Calculated properties

24R-carborundum [R3m] by r2SCAN -> density 3.22 g/cm³, energy above competing phases -300 meV/atom, cohesive energy 6.44 eV/atom [observed: SiC (4-layer polytype, P63mc): density = 3.2 g/cm³ (ceramic, sintered, mixed 4H/6H, powder with 1.69 wt% O); SiC (phase not stated): cohesive energy = 1227.7 kJ/mol]
ZrTi2SnN [Cmcm] by r2SCAN -> formation energy -1.07 eV per atom
Hf3SiO8 [I-42m] by r2SCAN -> electronic permittivity by r2SCAN 4.35
normal spinel manganese gallium oxide, temperature: 300 by Boltzmann equation in r2SCAN+U -> mean width of the phonons, as a share of their frequency, at 300 K by the Boltzmann equation in r2SCAN+U 1.80 %, share of the lattice thermal conductivity that is tunnelling between modes at 300 K by the Boltzmann equation in r2SCAN+U 4.00 %
TiRuO4 [Cmmm] by r2SCAN -> density 5.59 g/cm³, energy above competing phases 62 meV/atom, cohesive energy 5.92 eV/atom, states at Fermi level 0.10 per eV per atom
fergusonite lutetium orthoniobate by r2SCAN -> bulk modulus 162 GPa
CdGaON [Pca2_1] by DD-r2SCANH with spin-orbit coupling -> excess of the least direct gap over the band gap by DD-r2SCANH 0.00 eV
Mg4ZnO5 [C2/m] by HSE06 -> computed least direct gap 5.61 eV
SrCaAg [P21/c] by r2SCAN -> formation energy -0.20 eV per atom
MnB4 [Pnnm] by r2SCAN, harmonic -> top of the phonon spectrum by r2SCAN 973 cm⁻¹, lowest phonon among the waves that double the cell (negative if imaginary) by r2SCAN 210 cm⁻¹, ratio of the lowest phonon gap's upper edge to its lower (1 if there is no gap) by r2SCAN 1.16, harmonic heat capacity per volume at 298 K by r2SCAN 3.178 MJ/(m³·K)
LiThHg2 [Fm-3m] by r2SCAN, intrinsic part, bands filled at 300 K -> spin Hall conductivity in r2SCAN with the spin along its own flow 0 ħ/e S/cm, spin Hall conductivity in r2SCAN 99 ħ/e S/cm
Y2In [P6_3/mmc] by r2SCAN+rVV10 -> density 5.76 g/cm³, energy above competing phases -4 meV/atom, cohesive energy 4.28 eV/atom, states at Fermi level 0.82 per eV per atom
Hg2PO3F [Ibam] by r2SCAN+rVV10 -> net magnetic moment 0.00 μB per atom
Ti5Re4Al [P4/mmm] by r2SCAN -> shear modulus 79 GPa, Young's modulus 210 GPa
SrZnF4 [I41/a] by Boltzmann equation in r2SCAN -> share of the lattice thermal conductivity that is tunnelling between modes in r2SCAN at 300 K 24.3 %, ratio of the best direction's lattice thermal conductivity to the worst's at 300 K by the Boltzmann equation in r2SCAN 1.14, lattice thermal conductivity in its worst direction at 300 K by the Boltzmann equation in r2SCAN 1.72 W/(m K), mean width of the phonons, as a share of their frequency, in r2SCAN at 300 K 5.4 %, mean lattice thermal conductivity at 300 K by the Boltzmann equation in r2SCAN 1.88 W/(m K)
CrNb(P2O7)2 [P1] by r2SCAN+U -> formation energy -2.56 eV per atom
Tm(SeO3)Cl [Pnma] by r2SCAN+rVV10 (remark: 4f levels left out) -> computed band gap 4.86 eV
MnAl2 [I4/mmm] by r2SCAN -> Young's modulus 147 GPa
BiScSe3 [P21/m] by r2SCAN+rVV10 -> lattice thermal conductivity in its best direction at 300 K by the Boltzmann equation in r2SCAN 2.86 W/(m K)
FeCo3Al2 [P4/mmm] by r2SCAN -> volume 11.4 Å³ per atom
SnTeS [P2_1/c] by r2SCAN+rVV10 -> formation energy -0.27 eV per atom
Bi2Al4O9 [Pbam] by HSE06 (remark: without LO-TO splitting) -> highest zone-center phonon frequency 934 cm⁻¹ [observed: highest zone-centre phonon = 922 cm⁻¹ (powder, FTIR absorption peak)]
K4Hf5O12 [P-3m1] by r2SCAN with the gap of HSE06, with independent particles -> film's extinction coefficient k at 193 nm 0.35, film's refractive index n at 193 nm 2.49
MgGeAs2 [I-42d] by AMSET without the carriers' screening of phonons (r2SCAN's bands fitted to HSE06's, with spin-orbit coupling) -> Seebeck coefficient with 10¹⁹ electrons per cm³ at 900 K by AMSET -359 μV/K, rate at which polar phonons scatter electrons in the pure crystal at 900 K 47.3 per ps